Computed values

1. tetragonal Pb2In [I4/mmm]: WC N(E) within ~0.2 eV of EF 0.538 states/eV per atom, average electron speed at the Fermi level 11.93 10⁵ m/s
2. tetragonal GaAlO3 [I4/mcm]: SevenNet-0 (machine-learned potential) wavenumber of the lowest-lying optical phonon at the Brillouin zone centre (negative if imaginary) -312.4 cm-1
3. AlSiGeNbO8 [I-4m2]: r2SCAN meta-GGA ΔHf -2.6 eV per atom
4. monoclinic Co3PtGeSi3 [Pm]: MACE-MPA-0 (machine-learned potential) ΔHf -0.5 eV per atom
5. monoclinic AgAlMo2O8 [P2], (001) in-plane biaxial strain of -3%: DFT (PBE) strain energy Es 13.28 meV atom⁻¹, mean in-plane stress σ∥ (positive = tensile) -6.269 GPa
6. SnHfO4 [P-421m]: HSEsol calculated Eg (direct) 4.261 eV
7. orthorhombic MnCoNi2 [Pmmm], -1.6% strain applied along the [100] axis: DFT (PBEsol) cell parameter a 2.422 Å, lattice parameter b 3.536 Å, unit-cell parameter c 4.934 Å, density ρ 9.087 g/cm^3, average nearest-neighbor distance ⟨dNN⟩ 2.418 Å, minimum first-shell coordination distance d_min of Ni 2.415 Å
8. Cu2TaN2Br [P-6m2]: DFT-LDA calculated bandgap 0.0 eV
9. orthorhombic ordered Si0.25Ge0.75O2 [Pmm2]: RPBE ΔHf -1.6 eV per atom
10. MgMnTe2 [P-4m2], +2.4% uniaxial strain along [001]: r²SCANh maximum spin magnetic moment on a single atom 4.453 μ_B
11. hexagonal gallium monophosphide: PBE0@PBE calculated bandgap 2.7 eV; vs experimental value: GaP (wurtzite, P63mc): band gap = 2.13 eV (nanostructure, 4 K)
12. orthorhombic LiNiGeO4 [Cmcm]: PBE+U ΔHf -1.7 eV per atom
13. monoclinic MoPt5 [Cm], (001) in-plane biaxial strain of +1%: AM05 calculated bandgap 0.0 eV
14. tetragonal ordered In0.75Ga0.25Te [I422]: DFT (PBE) V/N 32 A^3/atom
15. Ag2PbSnSe4 [I-4], +2.25% shear strain between [110] and [001]: HSE06@PBE calculated Eg (direct) 1.685 eV
16. rhombohedral AuAlSTe [R3m]: PET-OMAD-S (machine-learned potential) C44 7.42 GPa
17. orthorhombic TiVCo2Si2 [Pmn2_1], (001) in-plane biaxial strain of +0.75%: DFT (PBE) cell parameter a 3.649 Å, lattice parameter b 6.079 Å, unit-cell parameter c 6.837 Å, density ρ 5.975 g/cm^3, average nearest-neighbor distance ⟨dNN⟩ 2.366 Å, minimum first-shell coordination distance d_min of V 2.557 Å
18. InB2AlN4 [P3m1]: DFT (PBEsol) (remark: without LO-TO splitting) ω_max(Γ) 1212 cm-1
19. rhombohedral Zn3InGaO6 [R3m], pressure: 15 GPa: AM05 V/N 11 A^3/atom
20. wurtzite lithium chloride: DFT (PBE) density ρ 1.672 g/cm^3, average nearest-neighbor distance ⟨dNN⟩ 2.390 Å, cell parameter a 3.933 Å, unit-cell parameter c 6.285 Å, shortest Li nearest-neighbor distance 2.390 Å; vs experimental value: LiCl (P63mc): a = 3.852, c = 6.118 Å (film, 223 K, powder X-ray diffraction); LiCl (rock-salt, Fm-3m): density = 2.068 g/cm³ (298 K)
21. monoclinic AuIn2Sn2 [C2/c], +1.2% strain applied along the [001] axis: PET-OMat-S (machine-learned potential) strain energy Es 0.341 meV atom⁻¹, uniaxial stress σ (positive in tension) 0.348 GPa
22. hexagonal TaTiC2 [P-6m2], pressure: 3 GPa: DFT (PBEsol) V/N 10 A^3/atom
23. trigonal In3Au2CuSn6 [P-3m1]: revPBE V/N 27 A^3/atom
24. Mg2ZrVS6 [R3]: r2SCAN meta-GGA net magnetization 0.1 μ_B/atom
25. SnGeN2 [I-42d], at 9 GPa: r2SCAN meta-GGA V/N 13 A^3/atom
26. trigonal ordered Mg0.5Zn0.5S0.5Se0.5 [P3m1]: rSCAN ΔHf -1.2 eV per atom
27. tetragonal ordered Ga0.75Al0.25As [P-4m2], (001) in-plane biaxial strain of +1%: DFT (PBE) calculated bandgap 0.4 eV; vs experimental value: Ga0.75Al0.25As (alloy, F-43m): band gap = 1.81 eV (film, 300 K, direct, reflectivity)
28. monoclinic CoPdTe4 [P2/m], (001) in-plane biaxial strain of -0.8%: DFT-LDA cell parameter a 5.097 Å, lattice parameter b 3.805 Å, unit-cell parameter c 6.822 Å, density ρ 8.482 g/cm^3, average nearest-neighbor distance ⟨dNN⟩ 2.529 Å, minimum first-shell coordination distance d_min of Co 2.498 Å
29. ZrTaC2 [P4/mmm]: WC N(E) within ~0.2 eV of EF 0.290 states/eV per atom, average electron speed at the Fermi level 7.335 10⁵ m/s
30. MnFePt6 [Fm-3m]: r2SCAN meta-GGA (remark: not the ground state; doubtful: it includes the strain energy of another functional's geometry) ΔHf -0.4 eV per atom
31. CsNiCl3-type cesium cadmium tribromide, +1% strain applied along the [0001] axis: DFT (PBEsol) (remark: doubtful) direction-averaged hole mass mh (harmonic mean) 0.923 m_e
32. TaMo2ReS8 [Pmm2], +1% biaxial strain in the (010) plane: HSE06@PBE calculated Eg (direct) 1.933 eV